{"formula": "ordered Sn₀.₀₆₂₅Ge₀.₇₅Si₀.₁₈₇₅", "sg": "P3m1, No. 156", "xc": "DFT (r2SCAN)", "cell parameter a [Å]": 4.009, "lattice constant c [Å]": 26.37}
{"formula": "Ti₂As", "sg": "P31m, No. 157", "case": "Hf(Ti) (11-fold site), 1-in-18 replacement", "xc": "DFT (r2SCAN)", "cell parameter a [Å]": 6.812, "lattice constant c [Å]": 3.610, "avg. dopant–NN distance (11 neighbors) [Å]": 2.905, "volume change per atom [%]": 0.955}
{"formula": "Co6Pd", "sg": "I4/mmm", "xc": "DFT (r2SCAN)", "cell parameter a [Å]": 2.565, "lattice constant c [Å]": 24.48, "density [g/cm3]": 9.484, "mean nearest-neighbour distance [Å]": 2.475, "minimum nearest-neighbour distance [Å]": 2.456}
{"formula": "Fe5Co3Ni2", "sg": "C2/m", "xc": "DFT (r2SCAN)", "cell parameter a [Å]": 11.78, "cell length b [Å]": 4.053, "lattice constant c [Å]": 4.916, "density [g/cm3]": 8.342, "mean nearest-neighbour distance [Å]": 2.406, "lattice angle β of the conventional cell [°]": 103.6}
{"formula": "In₄Al₄As₃Sb₅", "sg": "Fmm2, No. 42", "xc": "DFT (r2SCAN)", "cell parameter a [Å]": 8.706, "cell length b [Å]": 8.772, "lattice constant c [Å]": 24.75}
{"formula": "zinc orthotitanate (Zn₂TiO₄)", "sg": "P4₃22, No. 95", "case": "Te(Zn) (6-fold site), 1-in-8 replacement", "xc": "DFT (r2SCAN)", "cell parameter a [Å]": 6.073, "lattice constant c [Å]": 8.547, "avg. dopant–NN distance (6 neighbors) [Å]": 2.175, "volume change per atom [%]": 4.487}
{"formula": "TiPt4Pd3Si8", "sg": "Pm", "case": "Co substituting for Pt (site 3 of 4), 1 in 8", "xc": "DFT (r2SCAN)", "cell parameter a [Å]": 5.546, "cell length b [Å]": 3.490, "lattice constant c [Å]": 12.31, "avg. dopant–NN distance (10 neighbors) [Å]": 2.623, "volume change per atom [%]": -1.371}
{"formula": "Cu2ZnGeTe4", "sg": "I-42m", "case": "Co substituting for Zn, 1 in 4", "xc": "DFT (r2SCAN)", "cell parameter a [Å]": 6.017, "lattice constant c [Å]": 11.93, "avg. dopant–NN distance (4 neighbors) [Å]": 2.587, "volume change per atom [%]": -0.753}
{"formula": "Cu₂ZnAsS₄", "sg": "I-42m, No. 121", "case": "Te(S), 1-in-16 replacement", "xc": "DFT (r2SCAN)", "cell parameter a [Å]": 5.369, "lattice constant c [Å]": 10.95, "avg. dopant–NN distance (4 neighbors) [Å]": 2.602, "volume change per atom [%]": 2.154}
{"formula": "BaMn3O6", "sg": "C2/m", "case": "N substituting for O (site 6 of 7), 1 in 24", "xc": "DFT (r2SCAN)", "remark": "not the ground state", "cell parameter a [Å]": 20.74, "cell length b [Å]": 3.969, "lattice constant c [Å]": 5.654, "avg. dopant–NN distance (4 neighbors) [Å]": 1.959, "volume change per atom [%]": -0.382}
{"formula": "KNaBi₂Ti₄O₁₂", "sg": "Amm2, No. 38", "case": "Ge(Bi) (site 2 of 2), 1-in-4 replacement", "xc": "DFT (r2SCAN)", "cell parameter a [Å]": 7.633, "cell length b [Å]": 7.640, "avg. dopant–NN distance (4 neighbors) [Å]": 1.898, "volume change per atom [%]": -0.476}
{"formula": "BaCa₂MgSe₄", "sg": "Cmcm, No. 63", "case": "I(Se) (next to 4 Ca), 1-in-16 replacement", "xc": "DFT (r2SCAN)", "cell parameter a [Å]": 4.315, "cell length b [Å]": 14.40, "lattice constant c [Å]": 14.71, "avg. dopant–NN distance (4 neighbors) [Å]": 3.162, "volume change per atom [%]": 1.019}
{"formula": "LuCuSi", "sg": "P6₃/mmc, No. 194", "expt.": "a = 4.13, c = 7.04 Å (diffraction)", "xc": "DFT (r2SCAN)", "cell parameter a [Å]": 4.061, "lattice constant c [Å]": 7.296, "density [g/cm3]": 8.499, "mean nearest-neighbour distance [Å]": 2.553, "minimum nearest-neighbour distance [Å]": 2.344}
{"formula": "ZrCoGe", "sg": "Pnma, No. 62", "xc": "DFT (r2SCAN)", "cell parameter a [Å]": 6.543, "cell length b [Å]": 3.924, "lattice constant c [Å]": 7.171, "density [g/cm3]": 8.038, "mean nearest-neighbour distance [Å]": 2.502, "minimum nearest-neighbour distance [Å]": 2.388}
{"formula": "Sr2SnO4", "sg": "P42/ncm", "case": "Ti substituting for Sn, 1 in 4", "xc": "hybrid DFT (HSE06)", "cell parameter a [Å]": 5.702, "lattice constant c [Å]": 12.48, "avg. dopant–NN distance (6 neighbors) [Å]": 1.968, "volume change per atom [%]": -2.304}
{"formula": "MoCuAl₄", "sg": "P4/mmm, No. 123", "case": "Cr(Mo), 1-in-4 replacement", "xc": "DFT (r2SCAN)", "cell parameter a [Å]": 3.956, "lattice constant c [Å]": 6.562, "avg. dopant–NN distance (8 neighbors) [Å]": 2.685, "volume change per atom [%]": 0.623}
{"formula": "Pd₄NiCuSn₂", "sg": "Pmmm, No. 47", "case": "Pt(Pd) (site 1 of 3), 6.25% Pt doping", "xc": "DFT (r2SCAN)", "cell parameter a [Å]": 3.892, "cell length b [Å]": 4.027, "lattice constant c [Å]": 7.717, "avg. dopant–NN distance (12 neighbors) [Å]": 2.778, "volume change per atom [%]": 0.070}
{"formula": "SrCa2Cu2", "sg": "P4/mbm", "case": "Y substituting for Sr, 1 in 6", "xc": "DFT (r2SCAN)", "cell parameter a [Å]": 7.819, "lattice constant c [Å]": 4.480, "avg. dopant–NN distance (4 neighbors) [Å]": 3.032, "volume change per atom [%]": -2.052}
{"formula": "HfCrPt₆", "sg": "P4/mmm, No. 123", "case": "Y(Hf), 1-in-4 replacement", "xc": "DFT (PBEsol)", "cell parameter a [Å]": 3.939, "lattice constant c [Å]": 7.877, "avg. dopant–NN distance (12 neighbors) [Å]": 2.847, "volume change per atom [%]": 0.669}
{"formula": "Si3CGe2", "sg": "C2221", "case": "Sn substituting for C, 1 in 4", "xc": "DFT (r2SCAN)", "cell parameter a [Å]": 5.296, "cell length b [Å]": 15.68, "lattice constant c [Å]": 5.295, "avg. dopant–NN distance (4 neighbors) [Å]": 2.464, "volume change per atom [%]": 9.128}
{"formula": "stannite Cu2CdSnSe4", "sg": "I-42m", "case": "Pb substituting for Cu, 1 in 8", "xc": "DFT (r2SCAN)", "cell parameter a [Å]": 5.940, "lattice constant c [Å]": 11.70, "avg. dopant–NN distance (4 neighbors) [Å]": 2.895, "volume change per atom [%]": 5.090}
{"formula": "La₂PtPd", "case": "(11-20)-oriented slab, approximately 8 Å thick, {110} in cubic notation", "xc": "DFT (PBEsol)", "cell parameter a [Å]": 7.266, "cell length b [Å]": 7.266, "mean nearest-neighbour distance [Å]": 2.843, "distance between the outermost atomic planes [Å]": 6.371}
{"formula": "YScSb2", "sg": "R-3m", "xc": "DFT (r2SCAN)", "cell parameter a [Å]": 4.279, "lattice constant c [Å]": 20.92}
{"formula": "θ-tantalum nitride", "sg": "P-6m2, No. 187", "case": "Cr(Ta), 1-in-18 replacement", "xc": "DFT (r2SCAN)", "cell parameter a [Å]": 2.927, "lattice constant c [Å]": 2.868, "avg. dopant–NN distance (6 neighbors) [Å]": 2.197, "volume change per atom [%]": -1.212}